DFT results

r²SCAN predicts that BaCa2MgPd (space group P4/mmm) has an absorption of a small sphere in water (400 to 700 nm) of 38 μm²/μm³ and an absorption of a small sphere in water (700 to 1350 nm) of 7.7 μm²/μm³. r²SCAN gives AlNbTi (space group #194) an electrons per atom (filled shells, Ti 3d) of 2.9, a band centre from the Fermi level (filled shells, Ti 3d) of -1.53 eV, an electrons per atom (filled shells, Nb 4d) of 4.4, a band centre from the Fermi level (filled shells, Nb 4d) of -1.88 eV, an electrons per atom (filled shells, Al 3p) of 2.4 and a band centre from the Fermi level (filled shells, Al 3p) of -2.42 eV. r2SCAN+U gives Pu3Rb2AsO12 (space group #2) a field gradient Vzz (Rb) of -1.09 ×10²¹ V/m², a field gradient's asymmetry (Rb) of 0.43, a quadrupole coupling size (Rb) of 3.51 MHz, a highest NQR line (Rb) of 1.81 MHz, a field gradient Vzz (As) of -8.85 ×10²¹ V/m² and a field gradient's asymmetry (As) of 0.16. r²SCAN gives NiCr3 (space group #65) a reflectance (450 nm) of 55 %, a reflectance (550 nm) of 54 %, a reflectance (633 nm) of 56 % and a reflectance (650 nm) of 57 %. r2SCAN+rVV10 predicts that Ba3P4 (space group Fdd2) has a bulk modulus of 40 GPa. r²SCAN gives BiAgTeO6 (space group #163) a states at Fermi level with spin-orbit coupling of 0.11 per eV per atom. Experimentally, PrN (Fm-3m) has a formation enthalpy of -321.3 kJ/mol (powder, 298 K, oxide melt solution calorimetry). r²SCAN predicts that rock-salt PrN (space group Fm-3m) has an energy of formation of -1.50 eV per atom. HSE06 gives MnBaNa2F6 (space group #146) a calculated band gap of 5.18 eV. r2SCAN shifted to the HSE06 gap gives PaTlSiO5 (space group #15) a refractive index at long wavelengths of 1.95, an electronic permittivity of 3.82, a refractive index at 589 nm of 2.00, a birefringence at long wavelengths of 0.048, a birefringence at 589 nm of 0.050 and a Abbe number of 30. r²SCAN gives Ag2TeO4 (space group #55) a reflectance (450 nm) of 15 %, a reflectance (550 nm) of 15 %, a reflectance (633 nm) of 17 % and a reflectance (650 nm) of 17 %. r²SCAN gives AlPd6Sc (space group #123) a mean Bader basin volume (Sc) of 9.8 Å³, a mean Bader basin volume (Pd) of 17.2 Å³ and a mean Bader basin volume (Al) of 7.5 Å³. r²SCAN predicts that Mg2SeS (space group #156) has an electrons per atom (filled shells, Se 4p) of 5.4, a band centre from the valence band top (filled shells, Se 4p) of -1.28 eV, an electrons per atom (filled shells, S 3p) of 5.5 and a band centre from the valence band top (filled shells, S 3p) of -1.75 eV. r²SCAN predicts that CaAcMg2 (space group Fm-3m) has an absorption of a small sphere in water (400 to 700 nm) of 21 μm²/μm³ and an absorption of a small sphere in water (700 to 1350 nm) of 7.4 μm²/μm³. r²SCAN predicts that NiBa2Si3 (space group #69) has a permittivity at 633 nm (ε1) of 3.7 and a permittivity at 633 nm (ε2) of 7.4. r²SCAN predicts that KCd(NO2)3 (space group R3) has a nearest neighbours (N–O) of 1.24 Å, a nearest neighbours (Cd–O) of 2.43 Å and a nearest neighbours (K–O) of 2.95 Å. HSE06 gives Na2NpO2Cl4 (space group C2/m) a sizes of the largest moments within atomic spheres (Np) of 0.79 μB.